| Compound | Symmetry | Case | Theory | Remark | Result | experiment |
|---|---|---|---|---|---|---|
| tetragonal BaAuIn₂Ge | I4mm, #107 | - | r²SCAN | - | formation energy from the elements -0.60 eV atom⁻¹ | - |
| V2NbSb | Ama2 | - | r²SCAN | - | mass density 8.173 g/cc; ⟨d_NN⟩ 2.586 Å; cell parameter a 5.037 Å; lattice parameter b 7.108 Å; unit cell dimension c 7.185 Å; avg. NN distance at the V site (14 neighbors) 2.934 Å | - |
| orthorhombic Cd₃HgSeTe₃ | Amm2, #38 | - | LDA | - | formation energy from the elements -0.24 eV atom⁻¹ | - |
| hexagonal TiIrAl | P-62m, #189 | - | MACE-MPA-0 (machine-learned potential) | without LO-TO splitting | top zone-centre optical mode 331 cm-1 | - |
| tetragonal YAg₃P | P4mm, #99 | on the lattice of YPt3P | r²SCAN | - | ρλ figure of merit for c-axis transport 19.05 10⁻¹⁶ Ω m² | - |
| RbKAuP | P21/m | - | HSE06 | - | cell parameter a 6.206 Å; lattice parameter b 6.375 Å; unit cell dimension c 6.396 Å; mass density 4.838 g/cc; ⟨d_NN⟩ 2.903 Å; lattice angle β of the conventional cell 107.0 deg | - |
| monoclinic K₂ThSnSeS₃ | Pm, #6 | - | r²SCAN | - | cell volume per atom 29.0 Å^3/atom | - |
| 1T-niobium diselenide | - | -0.75% uniaxial strain along [1-100] | GFN1-xTB (tight binding) | - | cell volume per atom 17.2 Å^3/atom | unstrained NbSe2 (P-6m2): volume 22.24 Å³/atom (diffraction) |
| InAl6P7 | Imm2 | - | r²SCAN+D3(BJ)-ATM | - | hole effective mass (harmonic mean over directions) 0.453 m₀ | - |
| In3GaPSb3 | R3m | at 0.5 GPa | r²SCAN | - | lowest q = 0 optical phonon frequency ν_opt (minus sign if imaginary) 29.67 cm-1 | - |
| Ti2GaSn | I-4m2 | - | PBEsol | - | electrical resistivity at 300 K 30.2 micro-ohm cm | - |
| monoclinic Cs₂Rb₂Li₂BiSb | Pm, #6 | - | PBEsol | - | average electron effective mass 0.15 m₀ | - |
| O | Cmme | - | r²SCAN+D3(BJ) | - | lowest q = 0 optical phonon frequency ν_opt (minus sign if imaginary) 87.13 cm-1 | - |
| monoclinic CsCu₃S₂ | C2/m, #12 | - | r²SCAN | - | cell volume per atom 19.6 Å^3/atom | - |
| Sc2InAl3N6 | Pm | - | PBEsol | - | cell volume per atom 10.0 Å^3/atom | - |
| YZr2N3 | P-3m1 | - | optB88-vdW | - | cell volume per atom 12.9 Å^3/atom | - |
| monoclinic KRbLaYTe₂S₂ | P2/m, #10 | - | HISS | - | calculated bandgap 2.78 eV | - |
| WPt2 | Immm | - | OFR2 | - | density of states N(E) averaged over approximately E_F ± 0.2 eV 0.554 states/eV per atom; average v_F 5.639 10⁵ m/s | - |
| trigonal PtNiCuAl₃ | P3m1, #156 | - | PBEsol | - | formation energy from the elements -0.65 eV atom⁻¹ | - |
| trigonal Fe₂Co₃Sn | P-3m1, #164 | on the lattice of Fe2Co3Ge | HSE06 | - | calculated bandgap 0.00 eV | - |
| tetragonal MgGeBi₂ | I-42d, #122 | - | PBEsol | - | lowest q = 0 optical phonon frequency ν_opt (minus sign if imaginary) 12.60 cm-1 | - |
| monoclinic CsRbBr₄ | C2/m, #12 | - | r²SCAN | - | frequency of the highest optical mode at Γ in the computed cell 209.1 cm-1; excess enthalpy over a mechanical mixture of C2/m CsBr₂ and C2/m RbBr₂ 2.946 meV/atom | - |
| SrSn5 | P6/mmm | - | r²SCAN | - | ρλ figure of merit for c-axis transport 22.93 10⁻¹⁶ Ω m² | - |
| orthorhombic InGa₄N₅ | Imm2, #44 | - | PBEsol | - | cell volume per atom 12.1 Å^3/atom | - |